Computed values

Ti6IrCo (I4/mmm)
functional: PBEsol
density of states N(E) averaged over approximately E_F ± 0.2 eV: 1.171 states/eV per atom
spin polarization near E_F: -1.52 %
G_VRH: 65.93 GPa
modulus of elasticity (Hill average): 172.7 GPa
C11: 234.4 GPa
C12: 120.4 GPa

YAM (YAM), neutral missing yttrium atom (site 4 of 4), 60-atom host supercell
functional: MVS
M_tot per cell: 2.96 μ_B
highest spin magnetic moment among all atomic sites: 0.692 μ_B

C-type yttrium oxide, gold dopant on an yttrium site (site 1 of 2), 1 out of 16
functional: r2SCAN
M_tot per cell: 2 μ_B
highest spin magnetic moment among all atomic sites: 0.839 μ_B

Y3RhGa3Sn2, (10-10) slab, around 12 Å in thickness, indices relative to the ordered structure's axes, outermost Sn exchanged for Si
functional: HSE12s
calculated band gap E_g: 0.00 eV

CoPdZn6 (P4/mmm)
functional: PBEsol
density of states N(E) averaged over approximately E_F ± 0.4 eV: 0.511 states/eV per atom

Ti3S4Te2 (C2/m)
functional: HSE06+D3(BJ)
calculated band gap E_g: 0.00 eV

YIrSi (Pnma)
functional: r2SCAN
density of states N(E) averaged over approximately E_F ± 0.4 eV: 0.374 states/eV per atom

Pd3ZnO6 (Cmmm), neutral missing palladium atom (6-fold site), 40-atom host supercell
functional: PBEsol
remark: doubtful: the moment doesn't fit the electron count, so bands are partly filled on this k-mesh
M_tot per cell: 3.068 μ_B
highest spin magnetic moment among all atomic sites: 0.255 μ_B

(1 0 0)-oriented Au5Ag2Cu surface (I4/mmm), 4.0 Å thick film
functional: r2SCAN
density of states N(E) averaged over approximately E_F ± 0.2 eV: 0.334 states/eV per atom

(1 1 0)-oriented MnFe2Ga surface (Fm-3m), 6.0 Å thick film
functional: PBEsol
remark: not the ground state
mean nearest-neighbour (NN) spacing: 2.392 Å
film thickness (nucleus to nucleus): 4.431 Å
shortest interatomic contact: 2.354 Å

Sc5BiSe4 (Immm), (100) surface, 7.8 Å film
functional: HSE06
calculated band gap E_g: 0.00 eV

Na3MoO3F3 (R3), neutral helium interstitial, vs. pure elements, 30 atoms/cell
functional: PBEsol
defect formation enthalpy ΔH_f: 0.39 eV

TiTa2Ge3Si3 (C2)
functional: r2SCAN
calculated band gap E_g: 0.00 eV

ZrRu2Sn (P4/mmm), neutral missing ruthenium atom, 32-atom host supercell
functional: r2SCAN
average outward relaxation of the first-neighbor shell around the defect: -0.050 Å
greatest distance moved by any host atom: 0.058 Å

LaCu4Ga (F-43m), gold dopant on a copper site, 1 out of 16
functional: HSE06
calculated largest energy gap near the Fermi level: 0.348 eV
calculated E_gap (HOMO-LUMO): 0.348 eV

HgSnBi2, (11-20) film, about 9 Å thick ({110} on the underlying cubic axes), with Zn for the outermost Hg
functional: HISS
remark: doubtful
density of states N(E) averaged over approximately E_F ± 0.2 eV: 0.429 states/eV per atom

bismuth selenoiodide (BiSeI) (P21/m), 2D form, 1L nanosheet
functional: LDA
electron affinity (EA): 4.82 eV
experimental value: BiSeI (Pnma): electron affinity = 4.1 eV (film, UPS ionisation energy minus the measured optical gap)

MnNi3Ga, (110) film, about 8 Å thick (on the ordered crystal's own axes)
functional: LDA
density of states N(E) averaged over approximately E_F ± 0.2 eV: 0.938 states/eV per atom
spin polarization near E_F: 1.22 %
highest spin magnetic moment among all atomic sites: 3.323 μ_B

Pd3Cu3Ga2 (Pmmm), neutral Pd-on-Ga antisite, 32-atom cell
functional: optB88-vdW
density of states N(E) averaged over approximately E_F ± 0.4 eV: 0.271 states/eV per atom

NbTi2Sn2S10 (C2/m), 2D form, 2L
functional: HSE06+D3(BJ)
remark: doubtful: the cells may differ in a second way, such as a distortion that only some of them made, so their differences needn't come from the stated change
density of states N(E) averaged over approximately E_F ± 0.2 eV: 0.109 states/eV per atom

Y2Ir4Ge3Si (P-4m2)
functional: N12
density of states N(E) averaged over approximately E_F ± 0.4 eV: 0.497 states/eV per atom

TiCoAs (Pnma), vanadium dopant on a titanium site, 1 out of 8
functional: PBEsol
a: 6.122 Å
unit-cell parameter b: 3.655 Å
lattice parameter c: 6.955 Å
average distance from the dopant site to its 11 nearest neighbors: 2.702 Å
change in cell volume per atom: -0.725 %

TaMoO4 (Cmmm), (100) surface, 10.4 Å film
functional: HISS
calculated band gap E_g: 0.00 eV

Ti5WMn4 (P4/mmm)
functional: PBEsol
wavenumber of the lowest-lying optical phonon at the Brillouin zone centre (negative if imaginary): 46.20 cm⁻¹

SrPd2InSn, (100) slab, around 9 Å in thickness, indices relative to the ordered structure's axes, outermost Sn exchanged for Pb
functional: PBEsol
mean nearest-neighbour (NN) spacing: 2.745 Å
thickness between the outermost atoms: 8.103 Å
first-neighbor distance from a substitutional site to the film's host atoms: 2.722 Å

Ti2WNi (Cmmm)
functional: HSE06
calculated band gap E_g: 0.00 eV

ScSeCl (Pmmn), 2D form, 3L
functional: rVV10
remark: doubtful
CBM effective mass: 2.64 mₑ

Sr2ScPt4Zn3 (C222), copper dopant on a zinc site (5-fold site), 1 out of 9
functional: HSE06
density of states N(E) averaged over approximately E_F ± 0.4 eV: 0.354 states/eV per atom

Ca4Pd3Zn (Pmm2)
functional: HSE06
density of states N(E) averaged over approximately E_F ± 0.4 eV: 0.386 states/eV per atom

MnB2GeO6 (R-3), silicon dopant on a boron site, 1 out of 8
functional: r2SCAN
ΔE_sub: 2.19 eV

HfTiRh6 (P4/mmm), neutral missing hafnium atom, 32-atom host supercell
functional: HISS
density of states N(E) averaged over approximately E_F ± 0.4 eV: 0.601 states/eV per atom

Nb2Ta3Al (R-3m)
functional: RPA@r²SCAN
formation enthalpy: 0.06 eV per atom